Calculated properties

| formula | symmetry | system | functional | remark | result | observed |
|---|---|---|---|---|---|---|
| MgZnGeO4 | I212121, #24 | - | MACE-MPA-0 (machine-learned potential) | without LO-TO splitting | highest zone-center phonon frequency 712 cm⁻¹ | - |
| Hf2GeSiO8 | Pmmm, #47 | - | DFT (PBE) | - | formation energy -2.70 eV per atom | - |
| CsLuC2O6 | C2/c | - | SevenNet-0 (machine-learned potential) | - | formation energy -2.22 eV per atom | - |
| body-centered tetragonal indium | - | - | DFT (PBE) | - | volume 27.4 Å³ per atom | volume 25.49 Å³/atom (diffraction) |
| Cu2NF | P-4m2 | at 5 GPa | DFT (r2SCAN) | - | change in volume -4.075 % | - |
| Pb2SeTe | P2/m | P2/m order | DFT (PBEsol) | doubtful: it includes the strain energy of another functional's geometry | energy relative to the Pm order 0.123 meV/atom | - |
| IrCu | Pm-3m, #221 | - | DFT (PBEsol) | - | formation energy 0.32 eV per atom | - |
| Al5P3As2 | I-4m2, #119 | -2.25% biaxial strain in the (110) plane | AM05 | - | volume 21.0 Å³ per atom | - |
| HfZrNb2O8 | C2/m, #12 | - | MACE-MPA-0 (machine-learned potential) | - | lowest optical phonon at the zone centre (negative if imaginary) -110.5 cm⁻¹ | - |
| cesium cadmium triiodide (CsCdI3) | Pm-3m, #221 | - | DFT (r2SCAN) | - | calculated smallest direct gap 0.566 eV | - |
| HfZrSn2S8 | Pm, #6 | - | DFT-LDA | - | calculated smallest direct gap 1.026 eV | - |
| GaAlP2 | P-4m2, #115 | - | r²SCAN+D3(BJ) | - | volume 20.3 Å³ per atom | - |
| AlTaO4 | Cmc21 | +2.25% shear strain between [001] and [010] | DFT (PBEsol) | doubtful | mean electron effective mass 2.15 electron masses | - |
| rock-salt CrN | Fm-3m | on the lattice of VN | DFT (r2SCAN) | - | density of states within about 0.2 eV of the Fermi level 0.433 states/eV per atom; mean Fermi velocity 2.504 10⁵ m/s; spin polarisation near the Fermi level 75.97 %; largest spin moment on one atom 2.827 μB | unstrained CrN (Fm-3m): ordered moment 2.4 μB (for Cr, in the orthorhombic phase below the Néel point, by neutron diffraction) |
| TiZr4N5 | Immm | - | SCAN | - | calculated band gap 0.00 eV | - |
| InAlAsSb | R3m, #160 | -1.5% uniaxial strain along [0001], other dimensions held | DFT (r2SCAN) | - | energy relative to the unstrained cell 2.278 meV/atom; uniaxial stress, positive in tension -1.705 GPa | - |
| YAl2N3 | P21/m | - | DFT (PBEsol) | - | calculated band gap 1.43 eV | - |
| Pb4S3Se | P2/c, #13 | - | SevenNet-l3i5 (machine-learned potential) | - | volume 27.8 Å³ per atom | - |
| cubic RbPbI3 | Pm-3m | on the lattice of CsPbI3 | DFT (PBEsol) | - | calculated band gap 1.34 eV | - |
| Nb3Mo3Al2 | R32, #155 | +1% biaxial strain in the (0001) plane | revPBE | - | volume 16.7 Å³ per atom | - |
| AlB5N3Sb3 | C2 | - | RPBE+D3 | - | calculated smallest direct gap 0.898 eV | - |
| Zn2SSe | P3m1 | - | r²SCAN+D3(BJ) | - | lowest optical phonon at the zone centre (negative if imaginary) 46.82 cm⁻¹ | - |
| Zr2InC MAX phase | P63/mmc | +3% biaxial strain in the (0001) plane, other dimensions held | r²SCAN+rVV10 | - | density of states within about 0.2 eV of the Fermi level 0.270 states/eV per atom | - |
| Er4Fe5Co3 | P-6m2, #187 | - | DFT (PBE) | - | formation energy -0.16 eV per atom | - |